Crystal, Symmetry, System, observed, Method, Remark, Result
Ba₃Cs₂O, Pmmn, -, -, DFT (r2SCAN), -, largest atomic moment 0.04 μB; magnetisation 0.00 T; size of the spin polarisation at Fermi level 0.00 %
LuNa₇SeS, R3̄m, -, -, DFT (r2SCAN), -, magnetic moment 0.00 μB/atom
WMo3S8, P63/mmc, -, -, HSE06+D3, -, formation energy -0.96 eV/atom
TaTiSr₂O₆, Fm3̄m, -, -, r²SCAN+rVV10, -, volume 12.5 Å³/atom
Ni(ClO3)2, P21/c, -, -, Boltzmann equation in the hybrid HSE06, without scattering by spins, ratio of the best direction's lattice thermal conductivity to the worst's at 300 K by the Boltzmann equation in HSE06 2.05; lattice thermal conductivity in its worst direction at 300 K by the Boltzmann equation in HSE06 1.34 W/(m K); mean lattice thermal conductivity in HSE06 at 300 K 2 W/(m K)
ordered K₀.₅Na₀.₅Cu₃S₂, P3̄m1, -, -, DD-r²SCANH with spin-orbit coupling, -, excess of the least direct gap over the band gap by DD-r2SCANH 0.00 eV
Zn3MoN4, P-43m, temperature: 300, -, "Boltzmann equation in PET-MAD, on a structure that the potential relaxed and DFT didn't", -, share of the lattice thermal conductivity that is tunnelling between modes at 300 K by the Boltzmann equation in a learned potential 1.00 %; share of the heat-carrying phonons' scattering that is by four-phonon collisions at 300 K by the Boltzmann equation in a learned potential 8.0 %; free path beyond which half of the heat is carried at 300 K by the Boltzmann equation in a learned potential 213.7 nm; lattice thermal conductivity along a at 300 K by the Boltzmann equation in a learned potential 45.01 W/(m K); lattice thermal conductivity along b at 300 K by the Boltzmann equation in a learned potential 45.01 W/(m K); lattice thermal conductivity along c at 300 K by the Boltzmann equation in a learned potential 45.01 W/(m K)
InS (indium monosulfide), P31m, -, -, DFT (r2SCAN), -, bulk modulus 47 GPa
AlZn₆Cu₆, I4/mmm, -, -, DFT (r2SCAN), -, density 8.10 g/cm³; energy above competing phases 29 meV/atom; cohesive energy 2.88 eV/atom; states at Fermi level 0.21 per eV per atom
delafossite copper scandium oxide, R3̄m, -, -, DD-r²SCANH with spin-orbit coupling, -, excess of the least direct gap over the band gap by DD-r2SCANH 0.04 eV
Na₂TiF₆ (sodium hexafluorotitanate), R3, -, -, DFT (r2SCAN), -, static dielectric constant 5.0
InTe, Fm-3m, -, "InTe (I4/mcm): formation enthalpy -71.2 kJ/mol, or -0.369 eV/atom (298.15 K, direct synthesis in a calorimetric bomb)", DFT (r2SCAN), -, formation energy -0.39 eV/atom
Bi3Sb, Im-3m, -, -, r²SCAN+rVV10, -, density 9.50 g/cm³; energy above competing phases 66 meV/atom; cohesive energy 2.55 eV/atom; states at Fermi level 0.54 per eV per atom
AlTi₂O, P6₃/mmc, spin-orbit: if heavy, -, linear response in r²SCAN, -, electron-phonon coupling λ 0.45
Ca₂MgC₃O₉, P31c, -, -, DFT (r2SCAN), -, calculated least direct gap 5.80 eV
Bi₂PbTe₄, R3̄m, "temperature: 600, bands: hse06, carriers: holes, doping: 19", -, "strained cells' levels (r²SCAN, without spin-orbit coupling)", -, holes' deformation potential 6.0 eV